{"compound": "α-LiGaO2", "space_group": "R-3m", "system": "-1% uniaxial strain along [0001]", "method": "PET-OMat-S (machine-learned potential)", "volume [Å³ per atom]": 9.1, "experiment": "unstrained LiGaO2 (Pna21): volume 10.75 Å³/atom (diffraction)"}